DFT results

| Crystal | Space group | System | Functional | Remark | Result | measured |
|---|---|---|---|---|---|---|
| Al3GaS3Se3 | R3, no. 146 | - | r²SCAN | - | enthalpy of formation -0.93 eV/atom | - |
| Bi2STeCl2 | P3m1, no. 156 | +2% [0001] uniaxial strain | r2SCAN+D3(BJ) | - | volume 31.0 Å³ per atom | - |
| PbB2Se2S2 | C2, no. 5 | - | HSE06 | doubtful: it includes the strain energy of another functional's geometry | E_mix (ref. PbB2Se4 and PbB2S4, both I422) 5.388 meV atom⁻¹ | - |
| WMo4 | R-3m, no. 166 | - | r²SCAN | - | crystal density 12.02 g/cm³; nearest-neighbor distance averaged over all atoms 2.729 angstrom; lattice constant a 4.462 angstrom; c 13.65 angstrom; mean W-site bond distance (CN = 8) 2.732 angstrom | - |
| AuCu2Zn | Pmmm, no. 47 | - | PET-MAD-S 1.6 (machine-learned potential) | without LO-TO splitting | ω_max(Γ) 201 1/cm | - |
| Rb2ThBr2I4 | C2/m, no. 12 | in the Cs2ThBr2I4 lattice | r²SCAN | - | relative permittivity εr (electronic contribution, averaged over directions) 3.154; directionally averaged long-wavelength refractive index 1.776 | - |
| BeCd4S5 | I-4, no. 82 | external pressure of 2 GPa | B3LYP | - | theoretical minimum direct band gap 2.986 eV | - |
| KRbAg2O4 | Amm2, no. 38 | external pressure of 2.5 GPa | HSE06 | - | theoretical Eg 2.45 eV | - |
| MgSc2CSn | P4/mmm, no. 123 | - | HSE06 | - | density of electronic states g(E) within roughly 0.2 eV on either side of the Fermi level 0.079 states/eV per atom; polycrystalline shear modulus in the Voigt-Reuss-Hill approximation 86.07 GPa; Young's modulus (Voigt–Reuss–Hill average) 200.5 GPa; C11 227.1 GPa; C12 39.67 GPa; C13 44.63 GPa | - |
| Zr3S4Te2 | P-3m1 | - | r2SCAN+rVV10 | - | enthalpy of formation -1.59 eV/atom | - |
| ScAu2Si2 | I4/mmm, no. 139 | - | optPBE-vdW | - | theoretical Eg 0.00 eV | - |
| Ti2VMoSi4 | Pmm2 | - | PBEsol | without LO-TO splitting | ω_max(Γ) 436 1/cm | - |
| Zr2STe2Se | Cm, no. 8 | - | LAK | doubtful: it includes the strain energy of another functional's geometry | E_mix (ref. Zr2SSe3 and Zr2STe3, both Cm) -4.148 meV atom⁻¹ | - |
| W3S8O | Cmmm, no. 65 | external pressure of 6 GPa | PBEsol | without LO-TO splitting | ω_max(Γ) 592 1/cm | - |
| CaGa3Al4 | P4/mmm, no. 123 | in the SrGa3Al4 lattice | r2SCAN+D4 | - | density of electronic states g(E) within roughly 0.2 eV on either side of the Fermi level 0.231 states/eV per atom | - |
| Si2GeSn | P3m1, no. 156 | - | r²SCAN | - | volume 24.1 Å³ per atom | - |
| CuAgZn2 | Fm-3m, no. 225 | - | WC | - | volume 13.9 Å³ per atom | - |
| InGa2AlP4 | I-4, no. 82 | - | PBEsol | - | relative permittivity εr (electronic contribution, averaged over directions) 10.15; directionally averaged long-wavelength refractive index 3.186 | - |
| Be6ZnS2Se5 | R3m, no. 160 | - | PET-OMAD-S (machine-learned potential) | - | volume 16.8 Å³ per atom | - |
| AlB2-type chromium diboride | P6/mmm, no. 191 | - | PBEsol | - | volume 7.4 Å³ per atom | volume 7.82 Å³/atom (diffraction) |
| KRhSe2 | R3m | - | r²SCAN | - | volume 23.0 Å³ per atom | - |
| GaAl2NP2 | P3m1, no. 156 | biaxial ε∥ = -0.5%, (0001) plane | HSE06 | doubtful: the cell may not be fully relaxed | c 9.037 angstrom; (0001) out-of-plane strain 0.366 % | - |
| MgZn5Se6 | P3m1, no. 156 | - | GW (G0W0 from HSE06) | - | theoretical minimum direct band gap 3.054 eV | - |
| Ga4AlAs3N2 | C2, no. 5 | external pressure of 4 GPa | PET-OMAD-S (machine-learned potential) | - | frequency of the lowest Γ-point optical mode (negative values denote imaginary frequencies) 103.0 1/cm | - |
| CaMgAu2Al | I-4m2 | - | MACE-MPA-0 (machine-learned potential) | - | polycrystalline shear modulus in the Voigt-Reuss-Hill approximation 16.42 GPa; Young's modulus (Voigt–Reuss–Hill average) 45.13 GPa; C11 66.54 GPa; C12 52.33 GPa; C13 53.41 GPa; C33 98.12 GPa | - |
| Pb2SnSe2Te | P-3m1, no. 164 | +4.5% biaxial strain in (10-10), no Poisson relaxation | HISS | - | theoretical minimum direct band gap 0.895 eV; strain energy 40.62 meV atom⁻¹; avg. in-plane stress (+ = tension) 4.338 GPa | - |
| PbCd3S4 | Cm, no. 8 | biaxial ε∥ = +1%, (100) plane | HSE06 | - | theoretical Eg 1.92 eV | - |
| SeO2 (selenium(IV) oxide) | Fdd2, no. 43 | - | TM | - | theoretical minimum direct band gap 3.268 eV | - |
| TiSnTe4 | P3m1 | on the lattice of ZrSnTe4 | r2SCAN+D3(BJ) | - | nearest-neighbor distance averaged over all atoms 2.880 angstrom; mean Ti-site bond distance (CN = 6) 2.828 angstrom | - |
| Sc3Ru2Ir | P4/mmm, no. 123 | - | PBEsol | - | volume 15.9 Å³ per atom | - |
| Sc3AlO | Pmmm, no. 47 | - | MACE-MPA-0 (machine-learned potential) | - | enthalpy of formation -1.41 eV/atom | - |
| Sn2Si2Ge | R3m | -2.4% uniaxial strain along [0001], other dimensions held | r²SCAN | without LO-TO splitting | ω_max(Γ) 420 1/cm | - |